Computed values

skippenite (Bi<sub>2</sub>Se<sub>2</sub>Te) [#166], +4.5% biaxial strain in the (11-20) plane, other dimensions held by rev-vdW-DF2 → computed energy gap 0.59 eV [experiment: unstrained Bi2Se2Te (alloy, R-3m): band gap = 0.25 eV (ARPES at 10-80 K)]
hafnium titanate [#6], on the lattice of HfZrO4 by GW (G0W0 from PBE) → computed energy gap 3.69 eV [experiment: HfTiO4 (orthorhombic, Pbcn): optical gap = 3.42 eV (film, annealed, indirect allowed transition, XPS Hf:Ti 0.38:0.62, optical absorption)]
CrPd<sub>6</sub>In [#123], +1.5% uniaxial strain along [100] by PBEsol+DMFT → computed energy gap 0.00 eV
carbon tetraiodide [#121] by DD-r2SCANH+SOC → computed energy gap 2.91 eV
MnFeZn<sub>4</sub> [#71], +3.38% shear strain between [100] and [001] by PBEsol → computed energy gap 0.00 eV
ZrCrIr6 [P4/mmm], on the lattice of TaCrIr6 by PBEsol → computed energy gap 0.00 eV
Mg3Al2S5Se [R3] by r2SCANh → computed energy gap 3.93 eV
Rh<sub>3</sub>Au [#65] by r2SCAN-L → computed energy gap 0.00 eV
C<sub>10</sub>H<sub>5</sub>ClF<sub>2</sub>N<sub>2</sub>OS [#2] by PBE0-1/3 → computed energy gap 4.98 eV
Cd3Zn3Se5Te [P3m1] by SCAN0 → computed energy gap 2.23 eV
InGaNAs [#25] by PBEsol → computed energy gap 0.00 eV
SrPdSn<sub>3</sub> [#107] by HSE06 → computed energy gap 0.00 eV
Pb<sub>3</sub>BiO<sub>6</sub> [#148] by OFR2 → computed energy gap 0.00 eV
Ag<sub>2</sub>SnSiTe<sub>4</sub> [#1], +4.5% uniaxial strain along [010] by PBEsol → computed energy gap 0.24 eV
Y<sub>2</sub>OsPt<sub>3</sub>Si<sub>4</sub> [#115], +2.4% biaxial strain in the (001) plane, other dimensions held by HSE06 → computed energy gap 0.00 eV
Cd<sub>2</sub>SnS<sub>3</sub> [#164] by HSE06 → computed energy gap 0.65 eV